DFT results

HfCo2 in P63/mmc was studied in r2SCAN, where its E_form equals -0.25 eV/atom. Experimentally, HfCo2 (Fd-3m) has a formation enthalpy of -118 kJ/mol (by direct synthesis calorimetry).
Within r2SCAN+U, Rb2MgMnF6 in P4/mmm is found to have a modulus of elasticity in shear of 40.9 GPa and an E-modulus of 103 GPa.
Within r2SCAN, Mn3N2 in R-3c is found to have a magnetization M of 0.00 μB per atom.
Within PBE, spinel Mg2SiO4 is found to have a modulus of elasticity in shear of 114 GPa and an E-modulus of 280 GPa. As measured, it has a shear modulus of 119 GPa (ringwoodite, anhydrous). As measured, Mg2SiO4 (Pnma) has a Young's modulus of 198 GPa (296 K, from the bulk modulus and Poisson's ratio measured by Chung).